First-principles data

CsMnVF6 (space group P312) by LDA → calculated band gap 0.00 eV
ZnCd3Te4 (space group Pm-3m) by HSE06 → calculated band gap 0.00 eV
MnCr2O8 (space group P-3), magnetic ordering: UUD by LDA → calculated band gap 0.88 eV
NiO (space group R-3m), uniaxially strained by +1.5% along [1-100], zero transverse strain by HSE06 (remark: doubtful: the k-points may have missed a band edge, or a crossing of bands) → calculated band gap 4.65 eV; vs expt.: unstrained NiO (R-3m): band gap = 4.0 eV (powder, O K-edge x-ray emission and absorption)
EuOBr (space group P4/nmm), uniaxially strained by +2.4% along [001], zero transverse strain by rev-vdW-DF2+SOC → calculated band gap 0.00 eV
TaNb2MoW12 (space group Fmmm), external pressure of 8 GPa by PBEsol → calculated band gap 0.00 eV
MnFeCo2Ni4 (space group Pmm2), -3% biaxial strain parallel to (001) by revTPSS → calculated band gap 0.00 eV
MnFe2SiGe (space group P2/m) by HSEsol → calculated band gap 0.00 eV
PdNi2B (space group Cmcm), -0.5% biaxial strain parallel to (001) by BLYP → calculated band gap 0.00 eV
LiY2Cu2 (space group P4/mbm) by r2SCAN → calculated band gap 0.00 eV
Sr2Au3Ag4 (space group Fmmm), uniaxial strain ε = -1.5% along [001] by r2SCAN → calculated band gap 0.00 eV
Ti3GeO (space group Pm-3m), with the lattice vectors of Ti3PbO by r2SCAN → calculated band gap 0.00 eV